First-principles data

compound	symmetry	system	functional	remark	result	observed
SnZnZrAl	Pmmm, orthorhombic	-	r2SCAN	-	electron-phonon resistivity at 300 K 22 μΩ-cm	-
BeRbK3As2	R3m, rhombohedral	-	mTASK	doubtful	directionally averaged hole effective mass (harmonic mean) 4.966 m0	-
MoPd4	R-3m, rhombohedral	on the lattice of Ta4Mo	LAK	-	average DOS within approximately ±0.2 eV of the Fermi level 0.958 states/eV per atom	-
Li2Ga2S3Se	C2	-	HSE06	-	lowest ω_opt(Γ) (< 0 if imaginary) 100.1 1/cm	-
La3Zn2Ga	P4/mmm	-1.5% biaxial strain in the (100) plane	PBEsol	-	calculated energy gap 0.0 eV	-
Ag2ZrY	Amm2, orthorhombic	-	BEEF-vdW	-	average DOS within approximately ±0.2 eV of the Fermi level 1.317 states/eV per atom; Fermi velocity averaged over the Fermi surface 1.905 10⁵ m/s	-
Nb2TaN3	Amm2, orthorhombic	-	vdW-DF2	-	ΔH_f -1.1 eV per atom	-
Ga4Ag2Ca	I4/mmm, tetragonal	-	HSE06	-	volume per atom 20 Å3/atom	-
corundum-type vanadium trioxide	R-3c, rhombohedral	+2.4% uniaxial strain along [0001]	r2SCAN	-	calculated energy gap 0.0 eV	unstrained V2O3 (C2/c): band gap = 0.6 eV (at an unstated temperature)
Cd3BeSe4	I-42m, tetragonal	-	PET-OMAD-S (machine-learned potential)	-	ΔH_f -0.6 eV per atom	-
SnGeSiO6	P312, trigonal	-	HSE06	-	volume per atom 10 Å3/atom	-
Y2SSeH2	P-3m1, trigonal	-	PBEsol	-	volume per atom 15 Å3/atom	-
ordered Si0.5Sn0.5	P63mc, hexagonal	+2% biaxial strain in the (0001) plane	HSE06	without LO-TO splitting	top zone-centre optical mode 354 1/cm	-
InGa3P3As	P3m1	-	SCAN+rVV10	-	ΔH_f -0.4 eV per atom	-
Mg2BaO3	Immm, orthorhombic	-	HSE06	-	calculated energy gap 4.7 eV	-
LaZrZn6	P-6m2	-	PBEsol	-	ΔH_f -0.2 eV per atom	-
AlAgCo2	P3m1, trigonal	-1% uniaxial strain along [1-100]	EAM (force field)	-	lowest ω_opt(Γ) (< 0 if imaginary) 70.05 1/cm	-
SnPt2Rh	P4/mmm, tetragonal	-1.2% uniaxial strain along [110]	r2SCAN	-	mean transverse normal strain 0.359 %	-
barium hexafluoroplumbate (BaPbF6)	R-3, rhombohedral	+2.25% shear strain between [1-100] and [0001]	HSE06+BSE	-	exciton binding energy (lowest direct state) 2.119 eV; energy of the first bright exciton 3.704 eV; index of refraction at 589 nm (excitons included) 1.732	-
BiPb2Cd2As3	C2, monoclinic	on the lattice of Cd2Sn2BiAs3	PET-MAD-S 1.6 (machine-learned potential)	-	lowest ω_opt(Γ) (< 0 if imaginary) 22.55 1/cm	-
NiAs-type platinum monobismuthide	-	-	HSE06	-	average DOS within approximately ±0.4 eV of the Fermi level 0.420 states/eV per atom	-
Pt4Se3S	I-42m	-	LDA	-	volume per atom 20 Å3/atom	-
Cu3KCs2As2	R-3m, rhombohedral	-	PET-OMat-S (machine-learned potential)	-	volume per atom 30 Å3/atom	-
LiAgGeO3	P212121	-	PBEsol	-	ΔH_f -1.4 eV per atom	-